Computed values

| compound | space group | method | atomic volume [Å^3/atom] | experiment |
|---|---|---|---|---|
| MoSb2O6 | P-1, no. 2 | r²SCAN+rVV10 | 14 | volume 14.04 Å³/atom (diffraction) |
| TlMn2S4 | P2/m, no. 10 | HSEsol | 23 | - |
| Pb3SnTe4 | R3m, no. 160 | r²SCAN+rVV10 | 34 | - |
| LaNi4Au8 | I4/mmm, no. 139 | DFT (r2SCAN) | 17 | - |
| roterbärite (BiCuPdSe3) | - | DFT (r2SCAN) | 23 | volume 22.66 Å³/atom (diffraction) |
| stannite copper zinc germanium sulfide | I-42m, no. 121 | DFT (r2SCAN) | 19 | - |
| Ag2AsSe3 | P-1, no. 2 | DFT (r2SCAN) | 25 | - |
| NdPO4 (neodymium phosphate) | P6222, no. 180 | DFT (r2SCAN) | 16 | NdPO4 (P21/c): volume 12.14 Å³/atom (diffraction) |
| Ni3Pt2B2 | C2/c, no. 15 | DFT (r2SCAN) | 11 | - |
| Li2IrGa | F-43m | DFT (r2SCAN) | 13 | Li2IrGa (Fm-3m): volume 13.77 Å³/atom (diffraction) |
| Ca2PtIn8 | P4/mmm, no. 123 | DFT (r2SCAN) | 24 | - |
| schafarzikite-type zinc antimonite | - | r²SCAN+rVV10 | 15 | volume 15.28 Å³/atom (diffraction) |